First-principles data

InPd (P6/mmm, #191)
functional: r²SCAN
bulk modulus: 110 GPa

AlW7 (P4/mmm)
functional: GFN1-xTB (tight binding)
volume: 16.6 Å³ per atom

PbInFe (Ima2, #46)
functional: mBEEF
theoretical band gap: 0.00 eV

Hf3Pb2CaO9 (Cmmm, #65)
functional: PBEsol
remark: doubtful
hole mass (harmonic mean over directions): 1.646 m_e

Nb4PbC2 (R-3m), on the lattice of Nb4GaC2
functional: HSE06
density of states within about 0.2 eV of the Fermi level: 0.472 states/eV per atom

Sn2SrBa2O7 (I4/mmm, #139), at 15 GPa
functional: MS2
mean electron mass: 0.38 electron masses

GaAg2Ca3 (P4/mmm, #123)
functional: PET-MAD-S 1.6 (machine-learned potential)
volume: 24.7 Å³ per atom

Sb2O3 (C2/m)
functional: OFR2
median energy of the optical transitions: 4.969 eV

Ta2WPtSe8 (P-6m2)
functional: r²SCAN+rVV10
density of states within about 0.4 eV of the Fermi level: 0.510 states/eV per atom

Mo10B4AsP (I422), +2% uniaxial strain along [100]
functional: PBEsol
density of states within about 0.4 eV of the Fermi level: 0.672 states/eV per atom
energy relative to the unstrained cell: 4.830 meV/atom
uniaxial stress, positive in tension: 5.909 GPa

C10H12Br2CuN4O2 (P-1, #2), at 1 GPa
functional: LDA
largest spin moment on one atom: 0.443 μB

AlIn2Sb3 (Cmcm, #63)
functional: PBEsol
energy of formation: 0.01 eV per atom

Ba2CN2Cl2 (C2/m, #12)
functional: PBEsol
bulk modulus: 40 GPa

MnSiN2 (P6_3/mmc, #194)
functional: PBEsol+DMFT
remark: not the ground state
theoretical band gap: 0.24 eV
measured: MnSiN2 (Pna21): band gap 3.5 eV (powder, diffuse reflectance)

Ru3MoNbV (P4mm, #99)
functional: MACE-MPA-0 (machine-learned potential)
bulk modulus: 223 GPa

C8H2Cl4O4 (C2/m), at 4.5 GPa
functional: DD-RSH-CAM
theoretical band gap: 5.59 eV